First-principles data

ordered Na0.5Li0.5O2(110) slab (P2/m, #10), 10.2 Å thick
functional: PBE+D3(BJ)
average DOS within approximately ±0.2 eV of the Fermi level: 0.955 states/eV per atom

ordered SrSe0.75S0.25 (Pm-3m, #221), neutral S-on-Se antisite defect, 32-atom supercell, elemental reference states
functional: PET-OMat-S (machine-learned potential)
defect formation enthalpy ΔHf: -0.17 eV

CuCo (P63/mmc, #194)
functional: GGA-PBEsol
elastic stiffness coefficient c11: 330.8 GPa
elastic stiffness coefficient c12: 187.6 GPa
elastic stiffness coefficient c13: 105.1 GPa
elastic stiffness coefficient c33: 330.0 GPa
elastic stiffness coefficient c44: 59.85 GPa
ν_VRH: 0.332

ZnPd4Mn(010) slab (P21/m, #11), 6.2 Å thick
functional: GGA-PBE
remark: not the ground state
E_surf: 1.40 J/m²

GeSb2S4, neutral Ge vacancy in a sheet, 28-atom cell, from the pure elements
functional: MACE-MPA-0 (machine-learned potential)
remark: doubtful: it includes the strain energy of another functional's geometry
defect formation enthalpy ΔHf: 0.60 eV

ordered RuP0.5As0.5(010) slab (Pmc21, #26), 19.5 Å thick
functional: GGA-PBE
computed band gap: 0.00 eV

ZnTl2GeSe4 (I-42m, #121)
functional: LDA
remark: doubtful: the gap is so narrow that the bands may be crossed or inverted
computed band gap: 0.14 eV

Ra, (110)-oriented slab, approximately 11 Å thick, with Ba on the outermost Ra sites
functional: rev-vdW-DF2
electron work function: 2.58 eV

NbTl3Se4 (I-43m, #217)
functional: GGA-PBEsol
computed band gap: 1.85 eV

Sn2MnMgNi4 (P4/mmm, #123)
functional: GGA-PBEsol
average DOS within approximately ±0.4 eV of the Fermi level: 0.586 states/eV per atom
spin polarization P close to the Fermi level: -13.13 %
maximum site-projected spin moment: 3.502 Bohr magnetons

lonsdaleite Si(11-20) slab, hydrogen-terminated film, 3.8 Å thick
functional: HSE06@PBE
computed band gap: 3.84 eV
experimental value: bulk Si (4-layer polytype, P63/mmc): band gap 1.2 eV (optical transmission)

In3PAsSb(100) slab (Imm2, #44), 10.9 Å thick
functional: LAK
remark: doubtful: it includes the strain energy of another functional's geometry
E_surf: 0.54 J/m²

Ti2GaAl (Pmmm), Ta substituting for Ti, under +1% of biaxial strain in the (001) plane ({100} on the underlying tetragonal axes), 25% Ta
functional: GGA-PBE
average DOS within approximately ±0.4 eV of the Fermi level: 0.706 states/eV per atom

ordered W0.5Mo0.5Se2 (Pmma, #51), isolated sheet, 1 ML
functional: LDA
computed lowest direct bandgap: 1.528 eV
experimental value: bulk W0.5Mo0.5Se2 (alloy, P63/mmc): smallest direct gap 1.6 eV (80 K, reflectance)

Co (Fm-3m), (001) surface, 3.5 Å film
functional: PW91
magnetic moment per atom: 1.80 Bohr magnetons per atom

Pt3Te2Se2S2 (P1, #1)
functional: GGA-PBEsol
mixing energy relative to Pt3Se4S2 and Pt3Te4S2 in the R3 structure: 2.177 meV per atom

hexagonal GeSb4Te7 (P-3m1, #164), neutral Sb-on-Te antisite defect (site 2 of 4), 36-atom supercell, elemental reference states
functional: rev-vdW-DF2
defect formation enthalpy ΔHf: 0.45 eV

Hf3Ge3N8 (Imm2), O substituting for N (next to 2 Ge and 2 Hf), 1 in 16
functional: GGA-PBEsol
computed widest gap in the density of states around EF: 0.696 eV
computed HOMO-LUMO energy gap ΔEHL: 0.000 eV

Ta2NbC3 (I4/mmm)
functional: GGA-PBE
average DOS within approximately ±0.4 eV of the Fermi level: 0.312 states/eV per atom

NbVO4(110) slab (I41md, #109), 9.4 Å thick
functional: GGA-PBEsol
average DOS within approximately ±0.2 eV of the Fermi level: 0.426 states/eV per atom
spin polarization P close to the Fermi level: 88.95 %
maximum site-projected spin moment: 1.318 Bohr magnetons

Zr2CAl MAX phase (P63/mmc), (10-10) surface, 14.2 Å film
functional: GGA-PBEsol
electron work function: 3.76 eV

CuZnS2 (P3m1)
functional: GGA-PBEsol
remark: without LO-TO splitting
highest optical phonon frequency at Γ: 328 cm⁻¹

SbBiSeTe2 (R3m, #160), isolated sheet, N = 3 layers
functional: PBE+D3(BJ)
remark: doubtful
electron affinity (EA): 4.47 eV

Zn3SSeTe (P3m1, #156)
functional: GGA-PBE
softest optical mode frequency at q = 0 (negative if unstable): 42.54 cm⁻¹

Mg3SSeTe(100) slab (Imm2, #44), 6.4 Å thick
functional: HSE
E_vac − E_VBM: 5.99 eV

ordered LiTa0.5Nb0.5O3 (R3, #146)
functional: r²SCAN
bulk modulus B: 125 GPa

8H-ZnS (P63mc), Sb substituting for S (site 4 of 4), 1 in 24
functional: GGA-PBEsol
length of lattice vector a: 3.799 Å
c lattice constant: 25.03 Å
average distance from the dopant site to its 4 nearest neighbors: 2.540 Å
relative variation of the volume per atom: 1.754 %

ordered Sc0.5In0.5N (R-3m, #166)
functional: GGA-PBEsol
elastic stiffness coefficient c13: 102.3 GPa
elastic stiffness coefficient c33: 358.9 GPa
elastic stiffness coefficient c44: 86.00 GPa

Ca2N(11-20) slab (R-3m, #166), 8.9 Å thick
functional: LDA
remark: doubtful: it includes the strain energy of another functional's geometry
E_surf: 0.96 J/m²

ferroelectric LiNbO3 (R3c), (11-20) surface, 5.2 Å film
functional: HSE06@PBE
electron affinity (EA): 2.07 eV
experimental value: LiNbO3 (R3c): electron affinity 1.5 eV

Sn(001) slab (Cmce, #64), 9.7 Å thick
functional: MACE-MPA-0 (machine-learned potential)
E_surf: 0.29 J/m²
experimental value: Sn (I41/amd): mean surface energy 0.685 J/m² (in Sn vapour, wire stretching)

GaAlNbScSb2 (Cm, #8)
functional: GGA-PBEsol
average distance from Ga to its 6 nearest neighbors: 2.811 Å
average distance from Al to its 6 nearest neighbors: 2.813 Å